Benchmark for Rb2Na4P6O18·6H2O (P-1)

Volume
- calculated, r2SCAN: 11.76 Å³/atom
- experiment: 11.93 Å³/atom (diffraction)